First-principles data

Compound, Space group, Case, Theory, Remark, Result, observed
wolframite-type ScNbO4, -, -, "an optimally tuned hybrid (PBE-based, with a spin-orbit correction)", -, theoretical smallest vertical gap minus fundamental gap at the optimally tuned hybrid level 0.02 eV, -
CsNaTiO3, Cmcm, -, r²SCAN, -, hole polaron level above the VBM 2.10 eV; hole self-trapping energy 0.64 eV, -
Ni31Si12, P321, interstitial Cl atom, r²SCAN, with the framework broken, binding energy of a single interstitial Cl atom -2.72 eV, -
Cd2FeI6, P-31m, -, r2SCAN+rVV10, -, volume per atom 34.6 A^3/atom, -
Nb3Tc, Fm-3m, -, r²SCAN, -, mass per unit volume 9.29 g/cm³; ΔE vs. competing phases 26 meV atom⁻¹; cohesive energy of the solid 6.60 eV per atom; D(EF) 0.67 per eV per atom, -
chalcopyrite CdSnAs2, -, -, HSE, -, theoretical minimum direct band gap 0.27 eV; theoretical electronic band gap Eg with SOC included 0.19 eV, "band gap = 0.26 eV, band gap = 0.27 eV (300 K, reflectance spectra)"
ScHfSb, P4/nmm, -, r2SCAN+rVV10, -, mass per unit volume 8.46 g/cm³; ΔE vs. competing phases 12 meV atom⁻¹; cohesive energy of the solid 5.34 eV per atom; D(EF) 0.81 per eV per atom, -
antiperovskite Co3InN(100) slab, -, -, RPBE, -, DFT (RPBE) adsorption energy for H* -0.10 eV; DFT (RPBE) adsorption energy for N* 0.74 eV; RPBE adsorption energy difference E_ads(H) − E_ads(N) -0.836 eV, -